1. Mg₄OsN₄ (P4̄3m): DFT (PBEsol) lattice constant a 4.814 Å, density 5.112 g/cm³, mean distance to the nearest neighbour 2.067 Å
2. K₂Zn₆O₇ (P4₂/mnm), -0.8% biaxial strain in the (001) plane: DFT (r2SCAN) lattice constant a 10.76 Å, lattice constant c 3.355 Å, density 4.980 g/cm³, mean distance to the nearest neighbour 2.035 Å, shortest distance from Zn to its first shell of neighbours 1.870 Å, longest distance from Zn to its first shell of neighbours 2.023 Å
3. BaAl₂SnO₆ (I4̄2m): DFT (r2SCAN) lattice constant a 5.406 Å, lattice constant c 7.485 Å, density 6.164 g/cm³, mean distance to the nearest neighbour 2.019 Å
4. W2NbCrN4 (P3m1), +1% biaxial strain in the (0001) plane: DFT (r2SCAN) lattice constant a 2.869 Å, lattice constant c 22.34 Å, density 11.86 g/cm³, mean distance to the nearest neighbour 2.139 Å, shortest distance from Cr to its first shell of neighbours 2.070 Å, longest distance from Cr to its first shell of neighbours 2.110 Å
5. NaBiS₂ (sodium bismuth sulfide) (I4₁/amd), +1% biaxial strain in the (001) plane: DFT (PBEsol) lattice constant a 5.678 Å, lattice constant c 11.56 Å, density 5.276 g/cm³, mean distance to the nearest neighbour 2.803 Å, shortest distance from Bi to its first shell of neighbours 2.791 Å, longest distance from Bi to its first shell of neighbours 2.841 Å
6. ordered Mg₀.₈Zn₀.₂O (I4/m), +1% biaxial strain in the (001) plane: DFT (PBEsol) lattice constant a 6.745 Å, lattice constant c 4.191 Å, density 4.225 g/cm³, mean distance to the nearest neighbour 2.096 Å, shortest distance from Zn to its first shell of neighbours 2.095 Å, longest distance from Zn to its first shell of neighbours 2.166 Å
7. ordered WS₁.₅Te₀.₅ (Pmc2₁), -3.6% uniaxial strain along [100]: PBE+D3(BJ) lattice constant a 3.122 Å, lattice constant b 5.601 Å, lattice constant c 12.88 Å, density 8.725 g/cm³, mean distance to the nearest neighbour 2.448 Å, shortest distance from S to its first shell of neighbours 2.391 Å
8. L21 LaAg₂In: DFT (PBE) lattice constant a 7.250 Å, density 8.183 g/cm³, mean distance to the nearest neighbour 3.139 Å, shortest distance from La to its first shell of neighbours 3.139 Å, longest distance from La to its first shell of neighbours 3.139 Å [experimental value: a = 7.156 Å (diffraction)]
9. Ti₃C₂Ge MAX phase, -1.5% biaxial strain in the (0001) plane: DFT (PBEsol) lattice constant a 3.018 Å, lattice constant c 17.87 Å, density 5.661 g/cm³, mean distance to the nearest neighbour 2.187 Å, shortest distance from C to its first shell of neighbours 2.059 Å, longest distance from C to its first shell of neighbours 2.159 Å [experimental value: unstrained Ti3C2Ge (P63/mmc): a = 3.084, c = 17.8 Å (powder, energy-dispersive XRD), density = 5.55 g/cm³]
10. rocksalt titanium carbide: DFT (r2SCAN) lattice constant a 4.333 Å, density 4.889 g/cm³, mean distance to the nearest neighbour 2.166 Å, shortest distance from C to its first shell of neighbours 2.166 Å, longest distance from C to its first shell of neighbours 2.166 Å [experimental value: a = 4.32 Å, density = 4.93 g/cm³ (cubic, 293 K)]
11. Mn₂Zr₂O₇ (Ima2): PBE+U lattice constant a 7.121 Å, lattice constant b 10.73 Å, lattice constant c 7.996 Å
12. LiBS₂ (lithium metathioborate) (P3m1): DFT (LDA) lattice constant a 3.287 Å, lattice constant c 6.127 Å, density 2.371 g/cm³, mean distance to the nearest neighbour 1.946 Å
13. In₄AlBN₆ (P3m1), at 12 GPa: DFT (PBEsol) lattice constant a 3.263 Å, lattice constant c 15.92 Å, density 6.572 g/cm³, mean distance to the nearest neighbour 1.912 Å, shortest distance from In to its first shell of neighbours 2.067 Å, longest distance from In to its first shell of neighbours 2.116 Å
14. InSbTe₃ (Cm), at 0.5 GPa: DFT (PBEsol) lattice constant a 13.40 Å, lattice constant b 4.256 Å, lattice constant c 6.531 Å, density 5.873 g/cm³, mean distance to the nearest neighbour 2.793 Å, shortest distance from In to its first shell of neighbours 2.793 Å
15. rhombohedral bismuth ferrite (R3c), at 20 GPa: DFT (PBE) lattice constant a 5.470 Å, lattice constant c 12.88 Å, density 9.343 g/cm³, mean distance to the nearest neighbour 2.001 Å, shortest distance from O to its first shell of neighbours 1.916 Å, longest distance from O to its first shell of neighbours 2.345 Å [experimental value: BiFeO3 (R3c) at ambient pressure: density = 8.37 g/cm³; BiFeO3 (rhombohedrally distorted perovskite, R3c) at ambient pressure: a = 5.578, c = 13.868 Å (hexagonal setting)]
16. MgZnO2 (P3m1), +2% uniaxial strain along [0001]: DFT (PBEsol) lattice constant a 3.242 Å, lattice constant c 15.71 Å, density 4.240 g/cm³, mean distance to the nearest neighbour 1.974 Å, shortest distance from O to its first shell of neighbours 1.963 Å, longest distance from O to its first shell of neighbours 1.995 Å
17. ordered WSe₀.₅Te₁.₅ (P3̄m1): PBE+D3(BJ) lattice constant a 3.435 Å, lattice constant c 26.95 Å, density 10.00 g/cm³, mean distance to the nearest neighbour 2.660 Å, shortest distance from Te to its first shell of neighbours 2.710 Å, longest distance from Te to its first shell of neighbours 2.717 Å
18. Ga4Al4N7P (Cm), +2.4% biaxial strain in the (010) plane: DFT (PBEsol) lattice constant a 22.28 Å, lattice constant b 3.182 Å, lattice constant c 5.737 Å, density 4.355 g/cm³, mean distance to the nearest neighbour 1.950 Å, shortest distance from Ga to its first shell of neighbours 1.963 Å
19. Pb3SnO4 (P4mm): rev-vdW-DF2 lattice constant a 3.977 Å, lattice constant c 10.06 Å, density 8.397 g/cm³, mean distance to the nearest neighbour 2.302 Å
20. VI₂ (vanadium diiodide) (P3̄m1): PBE+D3(BJ) lattice constant a 4.046 Å, lattice constant c 6.494 Å, density 5.498 g/cm³, mean distance to the nearest neighbour 2.813 Å [experimental value: a = 4.058, c = 6.753 Å (CdI2 type), density = 5.25 g/cm³ (X-ray density)]
21. alpha-nickel(II) sulfide (P6₃/mmc), +0.75% uniaxial strain along [1-100]: DFT (PBE) lattice constant a 3.464 Å, lattice constant c 5.186 Å, density 5.627 g/cm³, mean distance to the nearest neighbour 2.372 Å, shortest distance from Ni to its first shell of neighbours 2.372 Å, longest distance from Ni to its first shell of neighbours 2.593 Å [experimental value: unstrained NiS (NiAs type, P63/mmc): density = 5.5 g/cm³; unstrained NiS (hexagonal, P63/mmc): a = 9.616 Å]
22. Sm2Mn4Pt3Al5 (Cmcm): DFT (PBE) lattice constant a 13.32 Å, lattice constant b 7.912 Å, lattice constant c 9.195 Å
23. NaBr₂F (P4/mmm), at 1.5 GPa: DFT (LDA) lattice constant a 3.414 Å, lattice constant c 7.141 Å, density 4.026 g/cm³, mean distance to the nearest neighbour 2.369 Å, shortest distance from Br to its first shell of neighbours 2.328 Å, longest distance from Br to its first shell of neighbours 2.407 Å
24. Ag₃Cu₉Sn₄ (Pm), +4.5% uniaxial strain along [001]: DFT (PBE) lattice constant a 5.707 Å, lattice constant b 4.367 Å, lattice constant c 10.35 Å, density 8.826 g/cm³, mean distance to the nearest neighbour 2.673 Å, shortest distance from Sn to its first shell of neighbours 2.693 Å